Crystal & Space group & System & Theory & Remark & Result & measured \\
\hline
CuTa$_2$O$_6$ & Imm2, #44 & titanium atom occupying a tantalum lattice site (TiTa), 1 out of 8 & DFT (r2SCAN) & - & energy of substitution 1.7 eV & - \\
FePd$_7$ & Fm$\bar{3}$m, #225 & neutral palladium monovacancy (VPd) (next to 2 Fe and 10 Pd), supercell size: 32 atoms & DFT (r2SCAN) & - & average nearest-neighbor outward relaxation at the defect site -0.054 angstrom; max. displacement of host atoms 0.067 angstrom & - \\
YNiGe$_3$ & Cmmm, #65 & (100)-oriented surface, thickness t = 6.1 Å & DFT (PBEsol) & - & surface energy σ 1.3 J/m^2 & - \\
Mo$_2$CrMn$_3$ & R$\bar{3}$m, #166 & vanadium atom occupying a chromium lattice site, 1 out of 4 & MACE-MPA-0 (machine-learned potential) & - & energy of substitution -0.5 eV & - \\
Hf$_2$Co$_3$NiSi$_4$ & P$\bar{4}$m2, #115 & tantalum atom occupying a hafnium lattice site (TaHf), 1 out of 8 & DFT (PBEsol) & - & unit-cell parameter a 3.677 angstrom; cell parameter along the c axis 9.589 angstrom; average nearest-neighbor distance at the 16-coordinate dopant site 2.921 angstrom; change in cell volume per atom -0.585 % & - \\
gamma′-Pt$_3$Al & - & indium atom occupying a platinum lattice site (InPt), 1 out of 24 & PET-MAD-S 1.6 (machine-learned potential) & - & energy of substitution -0.1 eV & - \\
beta-MoGe$_2$ & - & cadmium atom occupying a germanium lattice site (CdGe), 25% Cd-doped & WC & - & mean density of states in a window of roughly ±0.4 eV centred on E$_F$ 0.571 states/eV per atom & - \\
β-Cr$_2$N & - & (10$\bar{1}$0)-oriented surface, thickness t = 16.3 Å & DFT (LDA) & - & mean density of states in a window of roughly ±0.2 eV centred on E$_F$ 0.981 states/eV per atom & - \\
YNi$_2$Ge & P6$_3$/mmc, #194 & (10$\bar{1}$0)-oriented surface, thickness t = 10.5 Å & DFT (PBEsol) & - & mean density of states in a window of roughly ±0.2 eV centred on E$_F$ 0.671 states/eV per atom & - \\
AgBF5 & P4/n & - & DFT (r2SCAN) & - & unit-cell parameter a 6.624 angstrom; cell parameter along the c axis 4.032 angstrom & a = 6.699, c = 4.012 Å (diffraction) \\
La$_5$SnTe$_4$ & I4/m, #87 & (110)-oriented surface, thickness t = 14.4 Å & r²SCAN+SOC & - & mean density of states in a window of roughly ±0.2 eV centred on E$_F$ 0.567 states/eV per atom & - \\
GaBNP & P3m1, #156 & (11$\bar{2}$0)-oriented surface, thickness t = 4.8 Å & DFT (LDA) & - & EA 4.5 eV & - \\
CsBF$_4$ & Pnma, #62 & - & PET-MAD-S 1.6+D3(BJ) (machine-learned potential) & - & volume 17 Å^3/atom & volume = 18.14 Å³/atom (diffraction) \\
ordered Zr$_{0.5}$Ti$_{0.5}$Se$_{1.25}$Te$_{0.75}$ & P1, #1 & neutral titanium monovacancy (VTi), 36-site supercell, all Δμ = 0 relative to the elemental phases & HSE06+D3(BJ) & doubtful: it includes the strain energy of another functional's geometry & E$_f$ 5.5 eV & - \\
Cu3Sn & P63/mmc & Pd substituting for Sn, 1 in 6 & r²SCAN+SOC & - & mean density of states in a window of roughly ±0.4 eV centred on E$_F$ 0.285 states/eV per atom & - \\
geikielite (MgTiO$_3$) & R$\bar{3}$, #148 & tungsten atom occupying a titanium lattice site (WTi), 1 out of 8 & B1WC & - & theoretical largest gap near E$_F$ 3.525 eV; theoretical energy of the lowest unoccupied state relative to the highest occupied state 0.000 eV; total spin magnetic moment of the cell 2 μB; maximum spin magnetic moment on a single atom 1.134 μB & undoped MgTiO3 (geikielite, R-3): band gap = 3.7 eV \\
Sr$_2$SnPbH$_{12}$ & R$\bar{3}$, #148 & - & DFT (r2SCAN) & - & strong-absorption onset (α = 10 μm⁻¹) 2.436 eV; optical reflectivity at a wavelength of 589 nm 23.26 %; refractive index at a wavelength of 589 nm 2.845; absorption index k at 193 nm 1.690 & - \\
Pt5NiGeSi2 & I-4m2 & (100) surface, 3.9 Å film & hybrid DFT (HSE06) & - & theoretical E$_g$ 0.0 eV & - \\
La$_5$YAg$_4$ & P4/mmm, #123 & - & DFT (PBEsol) & - & formation energy per atom -0.2 eV atom⁻¹ & - \\
RuCuAl3 & I4mm & Fe substituting for Ru, 1 in 5 & DFT (PBEsol) & - & energy of substitution 0.9 eV & - \\
TaW & R3, #146 & - & hybrid DFT (HSE06) & - & mean density of states in a window of roughly ±0.4 eV centred on E$_F$ 0.658 states/eV per atom & - \\
Ir2RhAl8 & Immm & (001) surface, 11.4 Å film & hybrid DFT (HSE06) & doubtful: it includes the strain energy of another functional's geometry & surface energy σ 1.8 J/m^2 & - \\
Y$_2$Ni$_2$Ga & Immm, #71 & (010)-oriented surface, thickness t = 13.2 Å & DFT (LDA) & - & work function Φ 4.0 eV & - \\
Au$_3$Ag$_2$In & P$\bar{6}$m2, #187 & (11$\bar{2}$0)-oriented surface, thickness t = 7.4 Å & DFT (r2SCAN) & - & mean density of states in a window of roughly ±0.2 eV centred on E$_F$ 0.320 states/eV per atom & - \\